First-principles data

Calculations on monoclinic NiFeMn in No. 8 with MEAM (force field) yield a shear modulus (Hill average) of 55.14 GPa, a Young's modulus (Hill average) of 148.8 GPa, a Poisson's ratio (Hill average) of 0.349, a longitudinal speed of sound in a polycrystal of 5.457 km/s, a transverse speed of sound in a polycrystal of 2.628 km/s and an elastic Debye temperature of 386.9 K. In experiments on NiFeMn (alloy, Fm-3m), the shear modulus is 76.1 GPa (293 K).
With SevenNet-l3i5 (machine-learned potential), we obtain for monoclinic Ti₃SrBa₂O₉ in No. 8 a shear modulus (Hill average) of 39.12 GPa, a Young's modulus (Hill average) of 103.7 GPa, a Poisson's ratio (Hill average) of 0.325, a longitudinal speed of sound in a polycrystal of 5.254 km/s, a transverse speed of sound in a polycrystal of 2.674 km/s and an elastic Debye temperature of 378.0 K.
With rVV10, we obtain for rhombohedral ZnPbSeTe in No. 160 a shear modulus (Hill average) of 9.64 GPa, a Young's modulus (Hill average) of 25.65 GPa, an elastic constant C11 of 53.99 GPa, an elastic constant C12 of 22.71 GPa and an elastic constant C13 of 14.94 GPa.
With PET-OMat-S+D3(BJ) (machine-learned potential), we obtain for rhombohedral GaInSeTe in No. 160 a shear modulus (Hill average) of 17.06 GPa, a Young's modulus (Hill average) of 42.98 GPa, an elastic constant C11 of 68.42 GPa, an elastic constant C12 of 21.42 GPa, an elastic constant C13 of 13.15 GPa and an elastic constant C33 of 44.01 GPa.
With SevenNet-l3i5 (machine-learned potential), we obtain for ThCdSe3 in Cmcm a shear modulus (Hill average) of 19.16 GPa, a Young's modulus (Hill average) of 52.41 GPa, a Poisson's ratio (Hill average) of 0.368, a longitudinal speed of sound in a polycrystal of 3.536 km/s, a transverse speed of sound in a polycrystal of 1.617 km/s and an elastic Debye temperature of 182.3 K.
With PET-MAD-S 1.6+D3(BJ) (machine-learned potential), we obtain for rhombohedral InSbI₆ in No. 146 a shear modulus (Hill average) of 8.74 GPa, a Young's modulus (Hill average) of 21.41 GPa, an elastic constant C11 of 28.88 GPa, an elastic constant C12 of 7.82 GPa, an elastic constant C13 of 4.78 GPa and an elastic constant C33 of 24.75 GPa.
Calculations on Nb7MoN8 in Pmm2 with PET-OMat-S (machine-learned potential) yield a shear modulus (Hill average) of 176.6 GPa, a Young's modulus (Hill average) of 448.8 GPa, a Poisson's ratio (Hill average) of 0.271, a longitudinal speed of sound in a polycrystal of 8.256 km/s, a transverse speed of sound in a polycrystal of 4.628 km/s and an elastic Debye temperature of 693.6 K.
Calculations on trigonal Al₂BAs₃ in No. 156 (in the unit cell of Ga₂BAs₃) with PBE yield a shear modulus (Hill average) of 46.57 GPa, a Young's modulus (Hill average) of 116.1 GPa, an elastic constant C11 of 134.0 GPa, an elastic constant C12 of 41.26 GPa and an elastic constant C13 of 39.81 GPa.